First-principles data

Compound & Symmetry & Case & Functional & Result & experiment \\
\hline
In$_{5}$AlSb$_{6}$ (indium aluminum antimonide) & Pm & - & LDA & cell length a 7.817 Å; b lattice parameter 4.549 Å; c 11.09 Å & - \\
Ti-Mo compound TiMo$_{2}$ & Fmmm & (010)-oriented surface, t$_{film}$ = 4.6 Å & r2SCAN+rVV10 & workfunction 4.6 eV & - \\
3C-SiC & - & Sb$_\text{Si}$, substituted fraction x = 1/27 & LDA & calculated widest gap in the density of states around E$_{F}$ 1.293 eV; calculated energy gap between occupied and unoccupied states 0.000 eV & undoped SiC (cubic, F-43m): band gap = 2.39 eV (300 K) \\
CdI2-type HfS$_{2}$ & - & sheet, number of layers: 2 & r2SCAN+rVV10 & electron affinity 5.2 eV & - \\
Zr$_{3}$N$_{2}$ (zirconium nitride) & R-3c & (0001)-oriented surface, t$_{film}$ = 10.5 Å & PBE & E$_{surf}$ 2.4 J/m^2 & - \\
Sb$_{2}$Se$_{3}$ & Pnma & - & PET-MAD-S 1.6+D3(BJ) (machine-learned potential) & mean atomic volume 28 Å^3/atom & volume = 26.92 Å³/atom (diffraction) \\
FeSi-type MnSi (001) surface & - & t$_{film}$ = 4.5 Å & PBEsol & electronic density of states near the Fermi level (within about 0.2 eV) 0.657 states/eV per atom; spin polarization near E$_{F}$ -21.14 %; maximum atom-resolved spin moment 2.827 Bohr magnetons & - \\
InN (indium nitride) & - & (11-20) film, thickness of about 7 Å, with substitution of the outermost In by Ga & PBEsol & electron affinity 4.8 eV & - \\
WSiC2 & R3m & (11-20) surface, 4.7 Å film & PBEsol & electronic density of states near the Fermi level (within about 0.2 eV) 0.443 states/eV per atom & - \\
Ag$_{4}$WO$_{4}$ (silver tungsten oxide) & I4/mmm & - & PET-OMat-S (machine-learned potential) & C$_{44}$ 0.99 GPa; isotropic Poisson ratio (VRH) 0.435 & - \\
B2 AgCd (110) surface & - & t$_{film}$ = 7.0 Å & PET-OMAD-S (machine-learned potential) & E$_{surf}$ 0.8 J/m^2 & - \\
WGeSi & Cmcm & (001) surface, 6.9 Å film & PW91 & workfunction 4.5 eV & - \\